goethite (HFeO₂) (space group Pnma), +1.5% isotropic strain within the (001) plane by DFT (PBE) (remark: not the ground state) => maximum site-projected spin moment 3.829 μB, average in-plane normal stress (+ tensile, − compressive) 1.192 GPa [measured: unstrained HFeO2 (goethite, Pnma): ordered moment 3.8 μB (for Fe)]
TiMoHf₂O₈ (space group Pmm2) by WC => maximum site-projected spin moment 1.508 μB
CrScCa₃O₆ (space group R3̄c) by PBE+U => maximum site-projected spin moment 2.850 μB
Mn2STe (space group Cm) by hybrid DFT (HSE06) => maximum site-projected spin moment 4.255 μB
HfCoLa₂O₆ (space group Fm3̄m), same cell size and shape as La₂CoTiO₆ by hybrid DFT (HSE06) => maximum site-projected spin moment 0.897 μB
Sr3TiFeO6 (space group R-3c) by DFT (r2SCAN) => maximum site-projected spin moment 3.630 μB
MnAs₂PO₉ (space group C2/c) by DFT (r2SCAN) => maximum site-projected spin moment 3.730 μB
Gd3Pd20As6 (space group Fm-3m) by PBE+U => maximum site-projected spin moment 6.900 μB
Co₂SO₅ (space group C2) by DFT (r2SCAN) => maximum site-projected spin moment 2.670 μB
Al₃Ru₂Cr₂B₂ (space group P4/mmm) by DFT (PBE) => maximum site-projected spin moment 1.590 μB
La2FeNiO6 (space group P21/c) by DFT (r2SCAN) => maximum site-projected spin moment 3.770 μB
CoCr2As2O10 (space group P21/c) by PBE+U => maximum site-projected spin moment 2.750 μB
VCaOF₄ (space group Fdd2) by PBE+U => maximum site-projected spin moment 1.050 μB
BaNi2Sb2O8 (space group R3) by revPBE => maximum site-projected spin moment 1.519 μB
FeSr₂TeO₆ (space group I4/m) by DFT (PBEsol) => maximum site-projected spin moment 3.435 μB
Mn₂HfSr₃O₉ (space group P4/mmm), same cell size and shape as Sr₃HfTi₂O₉ by DFT (PBE) => maximum site-projected spin moment 2.794 μB
CeZn5 (space group P6/mmm), +2.4% biaxial strain in the (11-20) plane by DFT (PBEsol) => maximum site-projected spin moment 0.513 μB, strain energy 7.727 meV per atom, average in-plane normal stress (+ tensile, − compressive) 3.297 GPa
Li2VCrO4 (space group C2/m), +3% uniaxial strain along [001] by DFT (LDA) => maximum site-projected spin moment 2.196 μB
MnCdS₂ (space group C2/m), biaxially strained by +3% in the (001) plane, cell otherwise fixed by DFT (LDA) => maximum site-projected spin moment 4.600 μB
TaV2MoO6 (space group R3) by DFT (r2SCAN) => maximum site-projected spin moment 2.121 μB
magnesium chromite (MgCr₂O₄) (space group I4₁/amd) by PBE+U => maximum site-projected spin moment 2.930 μB [measured: ordered moment 1.94 μB (for Cr, neutron diffraction)]
Bi₄Pt₄GdLa₃ (space group P4̄3m), -0.75% [001] uniaxial strain by DFT (PBE) => maximum site-projected spin moment 6.957 μB, strain energy 0.515 meV per atom, uniaxial normal stress (compression negative) -0.803 GPa
PtCr₂O₅ (space group Cmcm) by DFT (r2SCAN) => maximum site-projected spin moment 2.820 μB
VNiO₃ (space group Cmcm) by DFT (r2SCAN) => maximum site-projected spin moment 1.652 μB